* marcasite-type FeSe2 (Pnnm): r2SCAN ΔHf -0.3 eV/atom [experimental value: formation enthalpy -109 kJ/mol (give or take 0.052, at 298 K)]
* Y3PtIn3Si2 (P-62m): r2SCAN small-sphere absorption in water over the 400–700 nm range 11 μm²/μm³, small-sphere absorption in water over the 700–1350 nm range 4.1 μm²/μm³
* C8H4K2O4 (#14): r²SCAN+rVV10 electron effective mass along b 3.6 m₀, conduction-band effective mass along c 7.4 m₀, effective mass of electrons normal to the (100) plane 48 m₀
* strontium yttrium plutonium oxide (SrYPuO6) (#163): r²SCAN+U Pu–O nearest-neighbor distance 2.00 Å, Y–O nearest-neighbor distance 2.26 Å, Sr–O nearest-neighbor distance 2.56 Å